CuSiO3·H2O [R-3] was studied in revPBE+D3, where its spin contribution to the Cu magnetic moment equals 0.60 μ_B. Within MS2, dicalcium cuprate [Immm] is found to have a spin contribution to the Cu magnetic moment of 0.54 μ_B. In the lab, it shows an ordered moment of 0.09 μB (quasi one-dimensional corner-sharing Cu-O chain structure, single crystal, for Cu, zero-field muon spin relaxation). Within PBE+D3, Ba₂Cl₂Cu₃O₄ [I4/mmm] is found to have a spin contribution to the Cu magnetic moment of 0.41 μ_B. Experimentally, Ba2Cl2Cu3O4 (I4/mmm) has an ordered moment of 0.58 μB (for Cu, 5 K, neutron powder diffraction). T′-neodymium cuprate [I4/mmm] was studied in r²SCAN+D4 (remark: 4f moments left out), where its spin contribution to the Cu magnetic moment equals 0.48 μ_B. Measurements on it find an ordered moment of 0.4 μB (single crystal, for Cu, 78 K, neutron diffraction). Within LAK, copper oxysulfate [C2/m] is found to have a spin contribution to the Cu magnetic moment of 0.70 μ_B. In the lab, it shows an ordered moment of 0.86 μB (monoclinic dolerophanite, for Cu, 1.5 K, neutron powder diffraction). Within HSE06, BaTm2CuO5 [Pnma] (remark: 4f moments left out) is found to have a spin contribution to the Cu magnetic moment of 0.71 μ_B. CuHg(SeO3)2 [P21/c] was studied in RPBE (remark: it relaxed far from the starting structure), where its spin contribution to the Cu magnetic moment equals 0.58 μ_B. triclinic copper tungstate was studied in vdW-DF2, where its spin contribution to the Cu magnetic moment equals 0.57 μ_B. Experiment gives it an ordered moment of 0.67 μB (for Cu). Ba₂CuO₆Te [C2/m] was studied in r²SCANh, where its spin contribution to the Cu magnetic moment equals 0.71 μ_B. Within BLYP, Ba2YCu3O7 [Pmmm] is found to have a spin contribution to the Cu magnetic moment of 0.00 μ_B. Within HSEsol, lithium copper vanadate [Imma] is found to have a spin contribution to the Cu magnetic moment of 0.75 μ_B. Experiment gives LiCuVO4 (Imma) an ordered moment of 0.31 μB (orthorhombically distorted inverse spinel, single crystal, for Cu, elastic neutron diffraction). Within r2SCAN, Er211 [Pnma] (remark: 4f moments left out) is found to have a spin contribution to the Cu magnetic moment of 0.63 μ_B.